Pb₃ZnSTe₃ in Amm2 | HSE12 | volume 32.2 Å³/atom
Ag12SnGeS2O16 in I-4m2 | r2SCAN meta-GGA | volume 14.2 Å³/atom
Li₆NCl₃ in P-3m1 | r2SCAN meta-GGA | volume 14.0 Å³/atom
L21 TiRu₂Ge | DFT (PBEsol) | volume 13.6 Å³/atom
Ti₂V₃Si₄ in P2₁/c | r2SCAN meta-GGA | volume 13.7 Å³/atom
Pt3Ni in R-3m | SevenNet-l3i5 (machine-learned potential) | volume 14.5 Å³/atom
TiNiSi-type MnCoGe | PET-OMat-S (machine-learned potential) | volume 12.9 Å³/atom
Sr₂Bi₂O₄BrCl in Pm | MACE-MPA-0 (machine-learned potential) | volume 23.2 Å³/atom
W4Mo4CoNi in P1 | DFT (PBEsol) | volume 14.7 Å³/atom
Mg₂Zn₈Se₂Te₅S₃ in Pm | DFT (PBEsol) | volume 24.7 Å³/atom
InSb3S2Te4 in Pm | rev-vdW-DF2 | volume 29.9 Å³/atom
PbB₂Se₄ in I422 | HSE06 hybrid DFT | volume 22.3 Å³/atom
BaAgO2 in Cmmm | DFT (PBEsol) (remark: doubtful: it relaxed to a cell whose proportions differ from the given one's by over 8%) | volume 16.3 Å³/atom
CaPdGa₂Si in C2 | vdW-DF-C09 | volume 18.2 Å³/atom
Ag₃PdZn₂Si₄ in C2 | DFT (PBEsol) | volume 17.0 Å³/atom
InGa₃Sb₄Se₄Te₈ in Pm | r2SCAN+D3(BJ) | volume 29.0 Å³/atom
Cs₂RbNbOF₅ in I4mm | DFT (PBEsol) | volume 20.5 Å³/atom
Pt5Ag6 in C2/m | EAM (force field) | volume 15.4 Å³/atom
Co₁₂NiPd₃ in P-6m2 | EAM (force field) | volume 11.9 Å³/atom
gallium fluoride in R-3m | DFT (PBEsol) (remark: doubtful: two programs disagree under PBEsol) | volume 13.5 Å³/atom; vs measured: GaF3 (R-3c): volume = 11.77 Å³/atom (293 K, diffraction)
YMn₄Si₂ in Cmmm | DFT (PBEsol) | volume 13.5 Å³/atom
BaZn2Si2 in I4/mmm | DFT (PBEsol) | volume 19.7 Å³/atom
BaMgPb in P4/nmm | r2SCAN meta-GGA | volume 34.2 Å³/atom
Ca2Cu2Ga in Immm | DFT (PBEsol) | volume 20.0 Å³/atom
Mg₃Se₂Te in Cc | PET-OMat-S (machine-learned potential) | volume 29.3 Å³/atom
Ca₂PdNiAs₄ in Pm | DFT (PBEsol) | volume 19.4 Å³/atom
YLuO₃ in R3c | SevenNet-0+D3(BJ) (machine-learned potential) | volume 14.0 Å³/atom
K2AgAuSe2 in Amm2 | DFT-LDA | volume 25.4 Å³/atom
K₂CeCu₂S₄ in C2/m | PET-OMat-S (machine-learned potential) | volume 22.9 Å³/atom
Ca₂Rh₂SiGeN₂ in P2₁/m | DFT (PBEsol) | volume 15.8 Å³/atom
elpasolite Rb₂NaCuF₆ | r2SCAN meta-GGA | volume 14.5 Å³/atom
MgPd₂Zn in P4/mmm | SG4 | volume 14.5 Å³/atom